## FeRu (Pm-3m), biaxial ε_∥ = +1%, (001) plane
DFT (r2SCAN) results
density of electronic states g(E) within roughly 0.4 eV on either side of the Fermi level: 0.926 states/eV per atom
largest on-site spin moment: 2.916 μ_B

## Sc3AlN4 (R-3m)
MACE-MPA-0 (machine-learned potential) results
cell volume per atom: 10.7 Å³/atom

## Ta3WO8 (Immm), under 20 GPa
DFT (PBEsol) results
length of lattice vector a: 5.499 angstrom
lattice constant b: 6.866 angstrom
unit-cell edge length c: 6.885 angstrom
theoretical density: 10.92 g/cm³
mean nearest-neighbour distance: 1.954 angstrom
mean distance between the tantalum site and the 6 closest atoms: 2.005 angstrom

## In4PAs3 (P-43m)
DFT (PBEsol) results
remark: without LO-TO splitting
top zone-centre optical mode: 293 cm⁻¹

## Nb4Se3Te5 (P3m1)
rev-vdW-DF2 results
E_form: -0.59 eV per atom

## BiSbS3, nanosheet
DFT (PBE) results
remark: doubtful
hole conductivity effective mass (directional harmonic mean): 0.583 mₑ

## Fe2Co3Ni (P3m1), biaxial ε_∥ = +1.5%, (11-20) plane
DFT (PBE) results
total magnetic moment per atom: 1.80 μ_B/atom

## sodium oxide (Pn-3m), in the unit cell of Ag2O
DFT (PBEsol) results
elastic stiffness coefficient c11: 48.92 GPa
elastic stiffness coefficient c12: 70.46 GPa
elastic stiffness coefficient c44: 6.80 GPa

## tungsten ditelluride, nanosheet, in-plane uniaxial ε = +4%, ⊥ shortest lattice translation, other dimensions kept constant
WC results
density of electronic states g(E) within roughly 0.2 eV on either side of the Fermi level: 0.196 states/eV per atom
strain energy E_s: 21.21 meV atom⁻¹
2D uniaxial stress σ (positive in tension): 4.396 N/m

## AuIn4 (I4/mmm), in the unit cell of CuIn4
DFT (PBE) results
density of electronic states g(E) within roughly 0.2 eV on either side of the Fermi level: 0.398 states/eV per atom

## NbRu2IrO8 (Imm2), at 10 GPa
DFT (PBE) results
density of electronic states g(E) within roughly 0.4 eV on either side of the Fermi level: 0.470 states/eV per atom

## SiWO5 (I4mm), under 3 GPa
revPBE results
cell volume per atom: 14.9 Å³/atom

## Ir3In (Pm-3m)
DFT (PBEsol) results
cell volume per atom: 15.2 Å³/atom

## TiTaNb5N7 (I4mm)
PET-OMat-S (machine-learned potential) results
elastic stiffness coefficient c44: 59.00 GPa
ν (Hill average): 0.330
longitudinal wave velocity of the polycrystalline aggregate: 7.154 km/s
aggregate shear-wave velocity V_S: 3.607 km/s
Debye temperature from elastic constants: 544.3 K

## Mn2Cu3Ni3 (P-4m2)
MACE-MPA-0 (machine-learned potential) results
E_form: -0.03 eV per atom

## SnGeO4 (P2/c), biaxial ε_∥ = -2.4%, (100) plane
DFT (PBEsol) results
total (electronic + ionic) dielectric constant: 14.2

## Sc3AlO6 (R3)
MACE-MPA-0 (machine-learned potential) results
elastic stiffness coefficient c44: 90.76 GPa
ν (Hill average): 0.284
longitudinal wave velocity of the polycrystalline aggregate: 8.768 km/s
aggregate shear-wave velocity V_S: 4.817 km/s
Debye temperature from elastic constants: 717.5 K

## TaMoSe4, nanosheet
DFT (r2SCAN) results
work function φ: 5.58 eV

## Sb2SeTe2 (C2/m), biaxial ε_∥ = +1%, (001) plane
HSE03 results
calculated energy gap: 0.23 eV
experiment: unstrained Sb2SeTe2 (alloy, R-3m): band gap = 0.38 eV (4.2 K, infrared transmission)

## NaY2FeO6 (R-3), +3% strain along the [0001] axis, no transverse cell relaxation
DFT (r2SCAN) results
total magnetic moment per atom: 0.30 μ_B/atom

## BiSbSe2Te, nanosheet, under an in-plane biaxial strain of -2%
DFT (PBEsol) results
remark: without LO-TO splitting
top zone-centre optical mode: 199 cm⁻¹

## rock-salt ScAs (Fm-3m), -1% biaxial strain in the (001) plane
PET-OMat-S (machine-learned potential) results
cell volume per atom: 20.3 Å³/atom
experiment: unstrained ScAs (Fm-3m): volume = 20.39 Å³/atom (diffraction)

## LaPtSi (I41md)
DFT-LDA results
theoretical density: 9.428 g/cm³
mean nearest-neighbour distance: 2.655 angstrom
length of lattice vector a: 4.212 angstrom
unit-cell edge length c: 14.38 angstrom
mean distance between the platinum site and the 3 closest atoms: 2.414 angstrom
experiment: a = 4.247, c = 14.521 Å (powder XRD)

## ScYAl2As4 (I4/mmm)
SevenNet-0 (machine-learned potential) results
cell volume per atom: 21.4 Å³/atom

## WZ indium phosphide
HSE06@PBE results
calculated energy gap: 1.30 eV
experiment: InP (P63mc): band gap = 1.42 eV (nanostructure, 300 K, photoluminescence)

## LaBi2ScO6 (R3)
DFT-LDA results
remark: doubtful: it includes the strain energy of another functional's geometry
E_form: -2.56 eV per atom

## CdZnTe2 (R3m), (0001) plane strained biaxially by +2%, remaining dimensions unchanged
bond-order (force field) results
lowest optical phonon frequency at Γ (imaginary shown as negative): 61.82 cm⁻¹

## Ru2Co3Ni5 (P-6m2), on the lattice of Ru2Co3Cu5
DFT (PBE) results
mean nearest-neighbour distance: 2.541 angstrom
mean distance between the nickel site and the 12 closest atoms: 2.570 angstrom

## YScTi2O7 (C2)
SevenNet-l3i5 (machine-learned potential) results
lowest optical phonon frequency at Γ (imaginary shown as negative): 107.2 cm⁻¹

## LiMg2Zn (Fm-3m)
DFT (PBE) results
cell volume per atom: 18.1 Å³/atom

## FeCoNi2 (Pmm2), +1% strain along the [001] axis, no transverse cell relaxation
DFT (r2SCAN) results
calculated energy gap: 0.00 eV

## rutile germanium dioxide (P42/mnm), relaxed from the Pnnm structure
HSE06@PBE results
calculated lowest direct band-gap energy E_dir: 3.155 eV
experiment: band gap = 4.68 eV (rutile, 10 K, optical absorption)